ordered Sc₀.₇₅Al₀.₂₅N in #12, +2.25% shear deformation between [100] and [010]; MACE-MPA-0 (machine-learned potential) (remark: without LO-TO splitting); highest optical phonon frequency at Γ: 644 cm^-1
BaGeF₂I₂ in #166; LDA; average volume per atom: 26.1 Å3/atom
BaPd2Bi2 in P4/mmm; AM05; near-Fermi-level density of states (DOS, window half-width ≈ 0.2 eV): 0.519 states/eV per atom
lead ferrotantalate (Pb₂FeTaO₆) in #225, +1% [111] uniaxial strain; vdW-DF-C09 (remark: not the ground state); largest atomic spin magnetic moment: 3.969 Bohr magnetons; vs measured: unstrained Pb2FeTaO6 (alloy, R3m): ordered moment = 3.08 μB (for Fe, 10 K, neutron powder diffraction)
Sr2IrO4 in I4/mmm, at 6 GPa; PBE; lattice constant a: 3.907 Å; length of lattice vector c: 12.55 Å; crystallographic density Dx: 7.476 g/cm³; ⟨dNN⟩: 2.106 Å; average distance from the Ir site to its 6 nearest neighbors: 1.989 Å; vs measured: Sr2IrO4 (K2MgF4 type, I4/mmm) at ambient pressure: a = 3.89, c = 12.92 Å
TaIrS4 in Pmn21, +1.6% biaxial strain in the (001) plane, other dimensions held; PBE+D3(BJ); calculated Eg: 0.31 eV
AlB2-type scandium diboride, -0.5% [1-100] uniaxial strain; r²SCAN (remark: without LO-TO splitting); highest optical phonon frequency at Γ: 768 cm^-1
LiInSe2 in P-4m2; optB88-vdW; ΔEf: -0.90 eV per atom
hafnium disulphide (HfS₂), atomically thin sheet; r²SCAN; in-plane ⟨Y2D⟩: 86.43 N/m
KAl₄O₆I in #191; r²SCAN (remark: without LO-TO splitting); highest optical phonon frequency at Γ: 1095 cm^-1
M'-type yttrium orthotantalate, +0.5% (100) biaxial strain; TPSS; harmonic average of the effective mass of holes over crystal directions: 1.880 m0
CsGaOSe in #25; r²SCAN+D4; near-Fermi-level density of states (DOS, window half-width ≈ 0.2 eV): 0.118 states/eV per atom